DFT results

Within PBEsol, B2 RuTi is found to have a single-crystal elastic constant C44 of 92.96 GPa, a ħω_p (directional average) of 4.968 eV, a ρ_0λ averaged over transport directions of 14.53 10⁻¹⁶ Ω m², an isotropic Poisson ratio (VRH) of 0.287, an aggregate compressional wave velocity V_P of 6.669 km/s and a v_t (polycrystal) of 3.645 km/s. rhombohedral ordered CuIn0.5Al0.5O2 in R-3m was studied in PET-OMat-S+D3(BJ) (machine-learned potential), where its single-crystal elastic constant C44 equals 18.41 GPa, its isotropic Poisson ratio (VRH) equals 0.365, its aggregate compressional wave velocity V_P equals 5.894 km/s, its v_t (polycrystal) equals 2.719 km/s and its Θ_D (elastic) equals 399.9 K. trigonal CdS2TeZn2 in P3m1 was studied in PET-OMAD-S (machine-learned potential), where its single-crystal elastic constant C44 equals 19.69 GPa, its isotropic Poisson ratio (VRH) equals 0.331, its aggregate compressional wave velocity V_P equals 4.207 km/s, its v_t (polycrystal) equals 2.113 km/s and its Θ_D (elastic) equals 244.9 K. cubic ordered Cd0.25Zn0.75O in P-43m was studied in PBE+D3(BJ), where its single-crystal elastic constant C44 equals 49.52 GPa, its isotropic Poisson ratio (VRH) equals 0.408, its aggregate compressional wave velocity V_P equals 5.710 km/s, its v_t (polycrystal) equals 2.245 km/s and its Θ_D (elastic) equals 322.7 K. chalcopyrite cadmium germanium arsenide was studied in PET-OMAD-S (machine-learned potential), where its single-crystal elastic constant C44 equals 33.87 GPa, its isotropic Poisson ratio (VRH) equals 0.306, its aggregate compressional wave velocity V_P equals 4.104 km/s, its v_t (polycrystal) equals 2.171 km/s and its Θ_D (elastic) equals 247.0 K. As measured, CdGeAs2 (I-42d) has a C44 of 43.2 GPa (single crystal), a Poisson's ratio of 0.315, a longitudinal speed of sound of 3.78 km/s and a Debye temperature of 253 K (single crystal). Al in Fm-3m was studied in PBE, where its single-crystal elastic constant C44 equals 36.10 GPa, its isotropic Poisson ratio (VRH) equals 0.319, its aggregate compressional wave velocity V_P equals 6.692 km/s, its v_t (polycrystal) equals 3.451 km/s and its Θ_D (elastic) equals 452.2 K. In experiments on Al (Fm-3m), the C44 is 28 GPa (fcc, single crystal, 298 K), the Poisson's ratio is 0.35 (refined aluminium), the longitudinal speed of sound is 6.26 km/s (293 K, isotropic solid), the transverse speed of sound is 3.04 km/s (polycrystal, 295 K) and the Debye temperature is 428 K (low-temperature value). rock salt yttrium monosulfide was studied in PBEsol, where its single-crystal elastic constant C44 equals 23.79 GPa, its ħω_p (directional average) equals 6.950 eV, its ρ_0λ averaged over transport directions equals 9.756 10⁻¹⁶ Ω m², its isotropic Poisson ratio (VRH) equals 0.302, its aggregate compressional wave velocity V_P equals 5.819 km/s and its v_t (polycrystal) equals 3.099 km/s. In experiments on it, the C44 is 30 GPa, the Poisson's ratio is 0.284 (NaCl type, polycrystal), the longitudinal speed of sound is 5.79 km/s (from the elastic constants, on a single crystal) and the transverse speed of sound is 3.181 km/s (single crystal, isotropic average of ultrasonic single-crystal elastic constants). Within PET-MAD-S 1.6 (machine-learned potential), Ru2CuAl in Fm-3m is found to have a single-crystal elastic constant C44 of 142.4 GPa, an isotropic Poisson ratio (VRH) of 0.323, an aggregate compressional wave velocity V_P of 5.857 km/s, a v_t (polycrystal) of 2.994 km/s and a Θ_D (elastic) of 424.8 K. In2AlSb2As in I-4m2 was studied in PET-OMAD-S (machine-learned potential), where its single-crystal elastic constant C44 equals 31.49 GPa, its isotropic Poisson ratio (VRH) equals 0.286, its estimated Vickers hardness (empirical correlation) equals 3.663 GPa, its aggregate compressional wave velocity V_P equals 3.939 km/s, its v_t (polycrystal) equals 2.157 km/s and its Θ_D (elastic) equals 229.1 K. Within revPBE, fluorite-type Ga2Pt in Fm-3m is found to have a single-crystal elastic constant C44 of 24.23 GPa, an isotropic Poisson ratio (VRH) of 0.406, an aggregate compressional wave velocity V_P of 3.613 km/s, a v_t (polycrystal) of 1.440 km/s and a Θ_D (elastic) of 183.3 K. Within PET-OMAD-S (machine-learned potential), nickeline (nickel arsenide) in P63/mmc (at 2 GPa) is found to have a single-crystal elastic constant C44 of 57.11 GPa, an isotropic Poisson ratio (VRH) of 0.366, an aggregate compressional wave velocity V_P of 5.105 km/s, a v_t (polycrystal) of 2.343 km/s and a Θ_D (elastic) of 327.9 K. Within PBEsol, cubic Cu2LiSi in Fm-3m is found to have a single-crystal elastic constant C44 of 106.1 GPa, an isotropic Poisson ratio (VRH) of 0.277, an aggregate compressional wave velocity V_P of 5.851 km/s, a v_t (polycrystal) of 3.249 km/s and a Θ_D (elastic) of 477.4 K. Within PBE, L12 NbRh3 is found to have a single-crystal elastic constant C44 of 178.7 GPa, an isotropic Poisson ratio (VRH) of 0.255, an aggregate compressional wave velocity V_P of 6.284 km/s, a v_t (polycrystal) of 3.602 km/s and a Θ_D (elastic) of 485.4 K. VFeBi in F-43m was studied in PBEsol, where its single-crystal elastic constant C44 equals 12.50 GPa, its isotropic Poisson ratio (VRH) equals 0.411, its aggregate compressional wave velocity V_P equals 4.338 km/s, its v_t (polycrystal) equals 1.684 km/s and its Θ_D (elastic) equals 222.2 K. rock salt strontium oxide was studied in PBEsol, where its single-crystal elastic constant C44 equals 53.95 GPa, its isotropic Poisson ratio (VRH) equals 0.238, its aggregate compressional wave velocity V_P equals 5.835 km/s, its v_t (polycrystal) equals 3.420 km/s and its Θ_D (elastic) equals 439.7 K. In experiments on SrO (Fm-3m), the C44 is 55.6 GPa (298 K), the Poisson's ratio is 0.21, the longitudinal speed of sound is 5.674 km/s (rock salt, single crystal, 300 K, Hill average from single-crystal constants, ultrasonic pulse), the transverse speed of sound is 3.43 km/s (rock salt, single crystal, 300 K, Hill average from single-crystal constants, ultrasonic pulse) and the Debye temperature is 438.5 K (rock salt, 296 K, from elastic constants, Hill average of single-crystal elastic constants, ultrasonic pulse). Within PET-OMat-S (machine-learned potential), tetragonal C3Si2Ti in I-4m2 is found to have a single-crystal elastic constant C44 of 43.30 GPa, an isotropic Poisson ratio (VRH) of 0.330, an aggregate compressional wave velocity V_P of 9.054 km/s, a v_t (polycrystal) of 4.558 km/s and a Θ_D (elastic) of 675.4 K. cubic AlMoNiW in F-43m was studied in r²SCAN, where its single-crystal elastic constant C44 equals 108.0 GPa, its ħω_p (directional average) equals 4.278 eV, its ρ_0λ averaged over transport directions equals 9.964 10⁻¹⁶ Ω m², its isotropic Poisson ratio (VRH) equals 0.348, its aggregate compressional wave velocity V_P equals 5.502 km/s and its v_t (polycrystal) equals 2.655 km/s. Within PET-OMAD-S (machine-learned potential), trigonal ordered Cd0.5Hg0.5S0.5Se0.5 in P3m1 is found to have a single-crystal elastic constant C44 of 11.94 GPa, an isotropic Poisson ratio (VRH) of 0.380, an aggregate compressional wave velocity V_P of 3.308 km/s, a v_t (polycrystal) of 1.457 km/s and a Θ_D (elastic) of 163.9 K. In2GaSb3 in I-4m2 was studied in PET-OMAD-S (machine-learned potential), where its single-crystal elastic constant C44 equals 29.81 GPa, its isotropic Poisson ratio (VRH) equals 0.286, its estimated Vickers hardness (empirical correlation) equals 3.342 GPa, its aggregate compressional wave velocity V_P equals 3.612 km/s, its v_t (polycrystal) equals 1.978 km/s and its Θ_D (elastic) equals 205.7 K. CaGaSnH in P3m1 was studied in PET-OMAD-S (machine-learned potential), where its single-crystal elastic constant C44 equals 27.54 GPa, its isotropic Poisson ratio (VRH) equals 0.263, its aggregate compressional wave velocity V_P equals 4.032 km/s, its v_t (polycrystal) equals 2.287 km/s and its Θ_D (elastic) equals 281.4 K. Within PBEsol, cubic ordered Ta0.5Nb0.5 in Pm-3m is found to have a single-crystal elastic constant C44 of 46.99 GPa, a ħω_p (directional average) of 9.200 eV, a ρ_0λ averaged over transport directions of 3.971 10⁻¹⁶ Ω m², an isotropic Poisson ratio (VRH) of 0.378, an aggregate compressional wave velocity V_P of 4.516 km/s and a v_t (polycrystal) of 1.997 km/s. RbLuTe2 in R-3m was studied in PET-OMAD-S (machine-learned potential), where its single-crystal elastic constant C44 equals 20.40 GPa, its isotropic Poisson ratio (VRH) equals 0.274, its aggregate compressional wave velocity V_P equals 2.827 km/s, its v_t (polycrystal) equals 1.577 km/s and its Θ_D (elastic) equals 159.5 K. BiScInN3 in I4mm was studied in PET-MAD-S 1.6 (machine-learned potential), where its single-crystal elastic constant C44 equals 87.08 GPa, its isotropic Poisson ratio (VRH) equals 0.265, its aggregate compressional wave velocity V_P equals 5.125 km/s, its v_t (polycrystal) equals 2.898 km/s and its Θ_D (elastic) equals 400.8 K. Within PET-OMat-S (machine-learned potential), tetragonal Al3PtRhRu in P4mm is found to have a single-crystal elastic constant C44 of 96.99 GPa, an isotropic Poisson ratio (VRH) of 0.291, an aggregate compressional wave velocity V_P of 5.720 km/s, a v_t (polycrystal) of 3.106 km/s and a Θ_D (elastic) of 429.5 K. Within PBEsol, wurtzite InN in P63mc (+3% biaxial strain in the (0001) plane) is found to have a single-crystal elastic constant C44 of 52.66 GPa, an elastic strain energy of 19.83 meV atom⁻¹, an average in-plane stress (σ_xx + σ_yy)/2 (tensile > 0) of 6.827 GPa, an isotropic Poisson ratio (VRH) of 0.294, an aggregate compressional wave velocity V_P of 5.248 km/s and a v_t (polycrystal) of 2.833 km/s. As measured, InN (P63mc) has a C44 of 55 GPa (film, grazing-incidence inelastic x-ray scattering). Within r²SCAN, δ′-Al3Li is found to have a single-crystal elastic constant C44 of 45.71 GPa, a ħω_p (directional average) of 8.794 eV, a ρ_0λ averaged over transport directions of 8.253 10⁻¹⁶ Ω m², an isotropic Poisson ratio (VRH) of 0.222, an aggregate compressional wave velocity V_P of 7.638 km/s and a v_t (polycrystal) of 4.568 km/s. Within PET-OMAD-S (machine-learned potential), trigonal ordered Mg0.5Zn0.5O in P3m1 is found to have a single-crystal elastic constant C44 of 40.05 GPa, an isotropic Poisson ratio (VRH) of 0.357, an aggregate compressional wave velocity V_P of 6.549 km/s, a v_t (polycrystal) of 3.089 km/s and a Θ_D (elastic) of 453.8 K. tetragonal ordered In0.25Ga0.5Al0.25P in P-42m was studied in PET-OMAD-S (machine-learned potential), where its single-crystal elastic constant C44 equals 50.75 GPa, its isotropic Poisson ratio (VRH) equals 0.284, its estimated Vickers hardness (empirical correlation) equals 5.791 GPa, its aggregate compressional wave velocity V_P equals 5.692 km/s, its v_t (polycrystal) equals 3.127 km/s and its Θ_D (elastic) equals 373.6 K. defect chalcopyrite zinc aluminum selenide was studied in PET-OMAD-S (machine-learned potential), where its single-crystal elastic constant C44 equals 37.41 GPa, its isotropic Poisson ratio (VRH) equals 0.234, its aggregate compressional wave velocity V_P equals 4.187 km/s, its v_t (polycrystal) equals 2.469 km/s and its Θ_D (elastic) equals 284.2 K. tetragonal As2B2GaSb in I-4m2 was studied in PET-OMat-S (machine-learned potential), where its single-crystal elastic constant C44 equals 74.23 GPa, its isotropic Poisson ratio (VRH) equals 0.216, its estimated Vickers hardness (empirical correlation) equals 9.329 GPa, its aggregate compressional wave velocity V_P equals 5.612 km/s, its v_t (polycrystal) equals 3.378 km/s and its Θ_D (elastic) equals 420.1 K. tetragonal HfSiSe (hafnium silicon selenide) in P4/nmm was studied in PET-OMAD-S (machine-learned potential), where its single-crystal elastic constant C44 equals 85.72 GPa, its isotropic Poisson ratio (VRH) equals 0.232, its aggregate compressional wave velocity V_P equals 4.894 km/s, its v_t (polycrystal) equals 2.890 km/s and its Θ_D (elastic) equals 366.4 K. γ-titanium aluminide (at 2 GPa) was studied in PET-OMAD-S (machine-learned potential), where its single-crystal elastic constant C44 equals 115.6 GPa, its isotropic Poisson ratio (VRH) equals 0.264, its aggregate compressional wave velocity V_P equals 7.110 km/s, its v_t (polycrystal) equals 4.025 km/s and its Θ_D (elastic) equals 534.6 K. As measured, TiAl (γ, P4/mmm) at ambient pressure has a Poisson's ratio of 0.238.